Mg5S3Se2 in I-4m2 | PET-OMat-S (machine-learned potential) | formation energy: -1.35 eV/atom
Ti$_4$WRu in P4/mmm | MACE-MPA-0 (machine-learned potential) | formation energy: -0.23 eV/atom
In4AlP5 in I-4m2 | LAK | electron band mass: 0.15 m0
AlB$_2$PAs$_2$ in Imm2 | DFT-PBEsol (remark: doubtful) | orientationally averaged electronic relative permittivity ε$_r$,∞: 10.66 | mean κ$_{lat}$ (T = 300 K): 92.47 W/mK | mean phonon thermal conductivity κ$_{ph}$ at room temperature, excluding phonon-isotope scattering: 93.28 W/mK | isotropically averaged refractive index n(λ → ∞): 3.264
CuAg$_2$Ni$_3$O$_6$ in C2/m | DFT (LDA) | magnetic moment per atom: 0.14 Bohr magnetons per atom
AlSb in P4$_2$/mnm | DFT (LDA) | theoretical band-gap energy: 0.74 eV; vs observed: AlSb (F-43m): band gap 1.68 eV (27 K)
Nb11Ni in Immm | WC | theoretical band-gap energy: 0.00 eV
Ba3Zn2P4 in C2/m | r2SCAN+SOC | formation energy: -1.02 eV/atom
Ca$_2$Al$_3$InO$_8$ in Pm | MACE-MPA-0 (machine-learned potential) | transverse sound velocity v$_t$ of the polycrystalline aggregate: 3.973 km/s | Debye temperature from elastic constants: 582.4 K
SrSiAsP in I2$_1$2$_1$2$_1$ | DFT-r2SCAN | average nearest-neighbor distance around P (CN = 2): 2.257 Å
MoCu2 in Fd-3m, on the lattice of MoNi2 | DFT-PBEsol (remark: doubtful: two programs disagree under PBEsol) | mean ρ$_0$ × λ over crystal directions: 8.865 10⁻¹⁶ Ω m²
Ti$_4$GeC$_2$S in P-6m2, at the lattice parameters of Hf$_4$GeC$_2$S | DFT-r2SCAN | N(E) within ~0.2 eV of E$_F$: 0.499 states/eV per atom
Sc$_2$IrAg in Fm-3m | DFT-r2SCAN | room-temperature resistivity: 11.9 μΩ-cm
NaAgF$_6$ in R-3 | DFT-HSE06 | theoretical lowest direct bandgap: 3.693 eV
Nb$_3$Co$_2$Al$_3$ in P-62m, at the lattice parameters of Nb$_3$Co$_2$In$_3$ | DFT-PBEsol | lowest zone-center optical phonon frequency (negative if imaginary): 102.9 cm⁻¹
Ti$_6$ZnAl in Pm-3 | PBEsol+DMFT | largest persistent d-electron local moment in the paramagnet: 0.224 μB | largest unscreened (instantaneous) d-shell local moment: 1.688 μB | mass enhancement m*/m: 1.240